Calculated properties

* Zn₅Au (P6̄2m, hexagonal), ε_biax = -1% in the (0001) plane: MACE-MPA-0 (machine-learned potential) volume 15 Å³/atom
* Sc3Co2Ga (P4/mmm), -3.6% uniaxial strain along [001]: PET-OMat-S (machine-learned potential) volume 16 Å³/atom
* HgPbBr₂I₂ (C2/m, monoclinic): r2SCAN+rVV10 volume 36 Å³/atom
* IrPbNaH₆ (F4̄3m, cubic): DFT (LDA) volume 11 Å³/atom
* In₃Pd₂ (P3̄m1, trigonal), uniaxial strain ε = -2% along [112̄0]: hybrid DFT (HSE06) volume 20 Å³/atom
* Ag₂GeTe₂S (Cmc2₁, orthorhombic): DFT (PBEsol) volume 27 Å³/atom
* wurtzite CdTe, ε_biax = +1% in the (112̄0) plane: DFT (r2SCAN) volume 36 Å³/atom [observed: unstrained CdTe (F-43m): volume 34.01 Å³/atom (diffraction)]
* ordered RuGa₀.₅Al₀.₅ (Fm3̄m, cubic): optB88-vdW volume 14 Å³/atom